Calculated properties

PET-OMat-S (machine-learned potential) predicts that BaS in R3m has a volume of 33.5 Å³ per atom. When BaS (Fm-3m) is measured, the volume is 32.58 Å³/atom (diffraction).

Hartree-Fock predicts that WAs2 in P-6m2 has a volume of 19.7 Å³ per atom.

DFT (LDA) gives ordered InP0.25Sb0.75 in R3m a volume of 31.4 Å³ per atom.

hybrid DFT (HSE06) gives GePb8C in R3m a volume of 34.8 Å³ per atom.

DFT (LDA) predicts that InAuPd2 in P4/mmm has a volume of 15.9 Å³ per atom.

r2SCAN+D3(BJ) predicts that Bi2Te3 in Cm has a volume of 35.4 Å³ per atom. In the lab, Bi2Te3 (R-3m) shows a volume of 33.87 Å³/atom (diffraction).

PET-OMat-S (machine-learned potential) predicts that zinc-blende AlSb has a volume of 30.2 Å³ per atom. When it is measured, the volume is 28.86 Å³/atom (diffraction).

PET-MAD-S 1.6 (machine-learned potential) gives cristobalite-type AlPO4 in I-4 (+2.25% [100] uniaxial strain) a volume of 15.8 Å³ per atom. Experiment gives unstrained AlPO4 (P3121) a volume of 12.89 Å³/atom (diffraction).

DFT (LDA) predicts that Pb3CdSSeTe2 in Cm has a volume of 29.0 Å³ per atom.

HISS predicts that MnAu4 in I4/m has a volume of 17.3 Å³ per atom.

DFT (LDA) predicts that Ir4SO3Cl4 in P3m1 (remark: doubtful: it relaxed to a cell whose proportions differ from the given one's by over 8%) has a volume of 15.1 Å³ per atom.

MACE-MPA-0 (machine-learned potential) predicts that SnCa2Sb2 in Immm has a volume of 29.6 Å³ per atom.

r2SCAN+D4 gives Ag3SO4F in P-43m (-3% [110] uniaxial strain) a volume of 13.6 Å³ per atom.

r2SCAN+SOC predicts that Al2Pd3Y in P6/mmm has a volume of 17.4 Å³ per atom.

GFN1-xTB (tight binding) gives Ga3VO7 in R3m (+2% biaxial strain in the (11-20) plane) a volume of 12.1 Å³ per atom.

TM predicts that ScLiTe2 in P3m1 has a volume of 27.6 Å³ per atom.

r2SCAN+SOC predicts that InCdCaNaBr6 in R3 has a volume of 32.1 Å³ per atom.

PET-OMAD-S (machine-learned potential) gives Tl2K2Se3S in Fmm2 a volume of 27.7 Å³ per atom.

MACE-MPA-0 (machine-learned potential) gives tetragonal WO3 in P4/ncc (+1% biaxial strain in the (001) plane) (remark: doubtful) a volume of 14.6 Å³ per atom. In the lab, unstrained WO3 (P4/ncc) shows a volume of 13.74 Å³/atom (diffraction).

GFN1-xTB (tight binding) predicts that ordered Sn0.5Si0.5 in Amm2 has a volume of 27.3 Å³ per atom.

PET-OMat-S (machine-learned potential) gives Y6InGa2P3 in C2/m a volume of 25.1 Å³ per atom.

vdW-DF-C09 predicts that HfPd4Au in F-43m has a volume of 16.1 Å³ per atom.

DFT (PBEsol) predicts that CuO in P42/mmc has a volume of 10.7 Å³ per atom. When CuO (C2/c) is measured, the volume is 10.11 Å³/atom (diffraction).

DFT (r2SCAN) predicts that Na3MoO3F3 in R3 (-4.5% biaxial strain in the (0001) plane) has a volume of 12.5 Å³ per atom. Measurements on unstrained Na3MoO3F3 (R3) find a volume of 13.31 Å³/atom (diffraction).